Calculated properties

Compound & Space group & Case & Theory & Remark & Formation energy [eV per atom] & measured \\
\hline
9R-ZnS & R3m & - & PET-MAD-S 1.6 (machine-learned potential) & - & -1.02 & ZnS (sphalerite, F-43m): formation enthalpy -205.98 kJ/mol (298.15 K) \\
Ga$_2$InAs$_3$ & Cm & - & r2SCAN & - & -0.42 & - \\
silicon carbide & P3m1 & - & PET-OMat-S (machine-learned potential) & - & -0.06 & SiC (F-43m): formation enthalpy -73.1 kJ/mol (give or take 0.033, at 298 K) \\
FeBi2Se4 & R-3m & sheet, 1 layer & LDA & - & -0.17 & - \\
InAlO3 & R3c & - & r2SCAN & - & -2.52 & - \\
indium monosulfide & P6$_3$/mmc & - & LDA & doubtful: it includes the strain energy of another functional's geometry & -0.63 & InS (Pnnm): formation enthalpy -138.1 kJ/mol (298.15 K) \\
HgAgAsS$_3$ & Cc & - & r2SCAN+D3(BJ) & doubtful: it includes the strain energy of another functional's geometry & -0.26 & - \\
SrMgSnZrO6 & I-4 & - & MACE-MPA-0 (machine-learned potential) & - & -2.66 & - \\
Cd$_3$STe$_2$ & P31m & - & PBE+D3(BJ) & - & -0.53 & - \\
tantala & Cmmm & - & r2SCAN & doubtful: it includes the strain energy of another functional's geometry & -3.10 & Ta2O5 (phase not stated): formation enthalpy -2050 kJ/mol (298 K) \\
Sc4InN5 & C2/m & - & PBEsol & - & -1.60 & - \\
IrNiGe2 & Pmn21 & - & MACE-MPA-0 (machine-learned potential) & - & -0.33 & - \\